With r2SCAN, we obtain for HfFeAl5 [P4/mmm, #123] a root-mean-square Fermi velocity of 4.31 10⁵ m/s, a plasma frequency along a of 3.89 eV, a plasma frequency along b of 3.89 eV and a plasma frequency along c of 3.05 eV.
Calculations on He_i in Zr3O [R32, #155] with r2SCAN yield a binding energy of one added He atom of -2.47 eV, a volume that one added He atom takes up of 5.8 Å³ and a change of the cell's net moment with one He atom added of 0.00 μB.
Calculations on CsTe4Se2 [P1, #1] with r2SCAN+rVV10 yield a net moment of 0.00 μB per atom.
With r2SCAN+U, we obtain for Mg24Zn4Ni3SnO32 [I4/mmm] a shear modulus of 98 GPa and a Young's modulus of 246 GPa.
Calculations on Cu8In4Al4Te15I [P1, #1] with HSEsol yield a theoretical band gap of 0.00 eV.
Calculations on LiSnSbSe3 [P21/c, #14] with HSE06 yield a theoretical band gap of 0.51 eV.
With HSE06, we obtain for MgMo2O4 [Fd-3m, #227] an energy of formation of -1.98 eV per atom.
With r2SCAN, we obtain for MoAlB MAB phase(0 1 0) [Cmcm, #63] an adsorption energy of O by r2SCAN of -1.69 eV, an adsorption energy of C by r2SCAN of 1.66 eV and an adsorption energy of C less that of O by r2SCAN of 3.356 eV.
Calculations on K3In4Bi4 [Immm, #71] with r2SCAN+rVV10 yield a net moment of 0.00 μB per atom.
Calculations on Zr3GaO [Cmcm] with r2SCAN yield a shear modulus of 78 GPa and a Young's modulus of 199 GPa.
Calculations on Y6Al3O [Cmc21, #36] with r2SCAN+rVV10 (remark: the magnetic order is undecided) yield a net moment of 0.07 μB per atom.
Calculations on BaAl4 [I4/mmm, #139] with r2SCAN yield a bulk modulus of 54 GPa.
Calculations on Sr2ZrO4 [Pbam] (atoms: as cut) with G₀W₀@r2SCAN yield a theoretical band gap by G0W0 of 5.74 eV.
With r2SCAN+U, we obtain for Zn7Fe4Sn(PO4)8 [P1, #1] a volume of 12.3 Å³ per atom.
Calculations on LuSnF7 [P21/c, #14] with r2SCAN yield an energy of formation of -3.48 eV per atom.
With r2SCAN, we obtain for DyMgCo [Cmcm, #63] (remark: 4f moments left out) a net moment of 0.00 μB per atom.
With r2SCAN, we obtain for Cs3Ag3Bi2 [R-3m, #166] a bulk modulus of 16 GPa.
Calculations on Lu_Ge in alpha-germanium with the study of a defect (r2SCAN, against HSE06's band edges) yield a defect's formation energy in mid-gap, under the growth that favours it of 3.03 eV.
With r2SCAN, we obtain for the (010) surface of MgAl2SiN4 [Pmn21] a surface energy of 2.14 J/m².
Calculations on B-type Sc2O3 [C2/m] with r2SCAN yield a bulk modulus of 190 GPa. Experimentally, Sc2O3 (Ia-3) has a bulk modulus of 189 GPa (powder, equation of state).
With r2SCAN, we obtain for In2Ga4O9 [P-3c1, #165] a binding energy of a hydrogen-like donor of 17.1 meV, an orbital radius of a hydrogen-like donor of 28.8 Å and a static permittivity that screens a point charge of 14.6.
With r2SCAN, we obtain for YB12 [Fm-3m] (remark: with most of the surface rearranged) an elongation of the equilibrium shape of 1, a flatness of the equilibrium shape of 1, a mean surface energy of the equilibrium shape of 2.72 J/m², a formation energy of a 5 nm particle of -0.094 eV per atom, a sphericity of the equilibrium shape of 0.96 and a share of the equilibrium shape on {100} of 20.5 %.
Calculations on Hf2Pd2Au(1 1 0) [Cmcm, #63] with r2SCAN yield a surface energy of 1.82 J/m².
With r2SCAN, we obtain for V3AlC2(10-11) [P63/mmc, #194] a surface energy of 2.39 J/m².
Calculations on delafossite YCuO2 [R-3m, #166] with r2SCAN+rVV10 yield a depth of the self-trapped hole's level of 0.65 eV and a hole self-trapping energy of 0.15 eV.
Calculations on Ca2GaPbN [P21/m] with r2SCAN yield a theoretical band gap of 0.00 eV.
With r2SCAN+rVV10, we obtain for Li4CaMg8 [I4/mmm, #139] an energy of formation of -0.04 eV per atom.
With r2SCAN, we obtain for Ta3MnPt12(1 1 1) [Im-3m, #229] a work function of 5.23 eV.
With r2SCAN, we obtain for Li5AlSi2O8 [P21, #4] a net moment of 0.00 μB per atom.
Calculations on GaAl2Sb3 [Cc] with r2SCAN yield an energy of formation of -0.26 eV per atom.
Calculations on SrGeTeO6 [P312, #149] with HSE06 yield an electronic permittivity of 3.09, a lowest optical vibration at Γ of 123 cm⁻¹ and a highest vibration at Γ, with the longitudinal shift of 760 cm⁻¹.
With LDA, we obtain for Ca4Ni3(CN)2C [C2/m] an energy of formation of -0.53 eV per atom.